Calculated properties

- C2H13B11KNO (C2/m): r²SCAN+SOC spin-splitting energy ΔE (VB) 0.00 meV, spin-splitting coefficient αVB 0.00 eV Å, conduction band spin-splitting energy 0.00 meV, spin-splitting coefficient α for conduction electrons 0.00 eV Å
- CsAs3O8 (C2/c): r²SCAN volume 15 Å^3/atom; vs expt.: volume 14.53 Å³/atom (293 K, diffraction)
- La2Pd4GaP3 (P-4m2): r²SCAN bulk elastic modulus 126 GPa
- Mg5Sb (Cmmm): r²SCAN volume 23 Å^3/atom
- MgRuZn (Imma): r²SCAN DOS at the Fermi level 0.43 per eV per atom
- Co5Ir2 (C2/m): r²SCAN shear modulus of elasticity 103 GPa, modulus of elasticity 269 GPa, Poisson's ratio ν 0.30, density 13.2 g/cc, bulk modulus B 226 GPa, A^U 0.97
- Cu5AlSi (Cmcm): r²SCAN DOS at the Fermi level 0.23 per eV per atom
- Ca3Pd4Bi2 (C2/m): r²SCAN density of states at the Fermi level with spin-orbit coupling 0.29 per eV per atom
- Y2FeB10 (Pbam): r²SCAN interband ε2 at 0.5 eV 8.1, interband ε2 at 0.75 eV 11, interband ε2 at 1 eV 11, interband ε2 at 1.25 eV 9.2, interband ε2 at 1.5 eV 7.9, interband ε2 at 2 eV 11
- CeAcBeN3 (P2_1/m): r²SCAN volume 15 Å^3/atom
- C4H2BrIN2 (Pnma): r²SCAN+rVV10 energy spacing of the two uppermost valence bands 0.18 eV
- Ce3NiPt2Pb2Sn (Amm2): r²SCAN ρλ figure of merit along the worst transport axis 51.9 ×10⁻¹⁶ Ω m², transport spin polarization Pt -6 %
- Ag2MnPuO6 (R-3): r²SCAN Ag magnetic moment -0.05 Bohr magnetons, Mn magnetic moment 2.55 Bohr magnetons, Pu magnetic moment 2.37 Bohr magnetons, O magnetic moment -0.11 Bohr magnetons
- CdAl2Te2Se2 (P1): r²SCAN+rVV10 occupied Te 5p band center relative to the valence band maximum -1.84 eV, Se 4p orbital occupancy per atom 4.7, occupied Se 4p band center relative to the valence band maximum -2.48 eV
- V6IrGe (Pm-3): r²SCAN Fermi-level DOS projected onto V 3d orbitals (per eV per V atom) 1.06, Fermi-level DOS projected onto Ir 5d orbitals (per eV per Ir atom) 0.35, Fermi-level DOS projected onto Ge 4s orbitals (per eV per Ge atom) 0.032, Fermi-level DOS projected onto Ge 4p orbitals (per eV per Ge atom) 0.16
- Gd2OSeF2 (P6_3/m): r²SCAN volume 17 Å^3/atom
- GdPdSn (Pnma): r²SCAN (remark: metallic, and in good metals electrons carry most of the heat) Pugh's ratio B/G 2.49, longitudinal wave speed cL 3.97 km s⁻¹, vt 2.03 km s⁻¹, mean sound velocity vm 2.27 km s⁻¹, θD 240 K, minimum lattice thermal conductivity κ_min 0.56 W/m·K
- Al2(SeO3)3·6H2O (P-62c): r²SCAN+rVV10 ΔEf -1.4 eV atom⁻¹
- Fe2AlGe (P4/mmm): r²SCAN (remark: metallic, and in good metals electrons carry most of the heat) Pugh's ratio B/G 1.95, longitudinal wave speed cL 5.07 km s⁻¹, vt 2.80 km s⁻¹, mean sound velocity vm 3.12 km s⁻¹, θD 403 K, minimum lattice thermal conductivity κ_min 1.1 W/m·K
- Rh5AuGa4 (P4/mmm): r²SCAN Ga 4p orbital occupancy per atom 2.0, band center ε_4p − EF of occupied Ga states -4.60 eV
- UFe2Al10 (Cmcm): r²SCAN closest Fe–Al contact distance 2.50 angstrom, closest Al–Al contact distance 2.56 angstrom, closest U–Al contact distance 3.09 angstrom
- CsCoAcF6 (Imma): r²SCAN+U Bader volume averaged over Cs sites 36.0 Å³, Bader volume averaged over Co sites 9.8 Å³, Bader volume averaged over Ac sites 21.8 Å³, Bader volume averaged over F sites 15.9 Å³
- Y2CuTiS5 (Cmc2_1): r²SCAN Y 4d orbital occupancy per atom 1.8, Cu 3d orbital occupancy per atom 9.6, occupied Cu 3d band center relative to the valence band maximum -2.90 eV, Ti 3d orbital occupancy per atom 2.7, occupied Ti 3d band center relative to the valence band maximum -2.67 eV, S 3p orbital occupancy per atom 4.8
- BiGaO4 (Cmmm): r²SCAN volume 12 Å^3/atom
- Cu2FeGeS4 (I-4): r²SCAN CBM effective mass 2.80 m_0
- AgAuGa2Se4 (I-4): r²SCAN+rVV10 density 6.50 g/cc
- RbLiPu2S4 (Cmcm): r²SCAN average net Bader charge per Rb atom 0.82 e, average net Bader charge per Li atom 0.87 e, average net Bader charge per Pu atom 1.83 e, average net Bader charge per S atom -1.34 e
- Mg7Ga (I4/mmm): r²SCAN DOS at the Fermi level 0.36 per eV per atom
- Ta3Si2 (P4/mbm): r²SCAN stiffness matrix element C11 401 GPa, stiffness matrix element C12 143 GPa, stiffness matrix element C13 152 GPa, stiffness matrix element C33 331 GPa, stiffness matrix element C44 149 GPa, stiffness matrix element C66 132 GPa
- FeGeF4 (Pmn21): r²SCAN+U maximum spin moment within an atomic sphere 3.37 Bohr magnetons, avg. spin splitting (VBM − 1 eV to VBM) 0.012 eV, average spin splitting within 1 eV above the conduction band minimum 0.029 eV, altermagnetic stabilisation energy, min E_other − min EAM 0.2 meV per magnetic atom
- TiNi4Rh (F-43m): r²SCAN closest Ni–Ni contact distance 2.31 angstrom, closest Ni–Rh contact distance 2.72 angstrom, closest Ti–Ni contact distance 2.73 angstrom
- La4MgZn3 (Pmmm): r²SCAN DOS at the Fermi level 1.03 per eV per atom